{"compound": "tetragonal FeCeGe3", "space_group": "I4mm", "system": "-2% uniaxial strain along [001]", "method": "CHGNet 0.3.0 (machine-learned potential)", "softest optical mode frequency at q = 0 (negative if unstable) [cm^-1]": 46.29}
{"compound": "monoclinic Cd4Mg2TeSSe4", "space_group": "C2/m", "system": "-2.25% biaxial strain in the (001) plane", "method": "SevenNet-l3i5 (machine-learned potential)", "softest optical mode frequency at q = 0 (negative if unstable) [cm^-1]": 42.02}
{"compound": "CdNi2AuN", "space_group": "P4/mmm", "method": "DFT (PBEsol)", "enthalpy of formation [eV per atom]": 0.14}
{"compound": "hexagonal PtNbGe", "space_group": "P6_3mc", "system": "on the lattice of ZrPtGe", "method": "HSE06 hybrid DFT", "theoretical Eg [eV]": 0.00, "experiment": "unstrained PtNbGe (Pnma): band gap 0 eV (metallic, no gap)"}
{"compound": "trigonal Pt3Si2", "space_group": "P-3m1", "method": "DFT (PBEsol)", "softest optical mode frequency at q = 0 (negative if unstable) [cm^-1]": 71.15}
{"compound": "rhombohedral In2As2STe5", "space_group": "R3m", "method": "r2SCAN+rVV10", "remark": "without LO-TO splitting", "ω_max(Γ) [cm^-1]": 238}
{"compound": "AgIn", "space_group": "P63/mmc", "method": "DFT (PBEsol)", "cell volume per atom [Å³ per atom]": 22.1}
{"compound": "Ru2IrSi3", "space_group": "P4/mmm", "method": "MACE-MPA-0 (machine-learned potential)", "enthalpy of formation [eV per atom]": -0.54}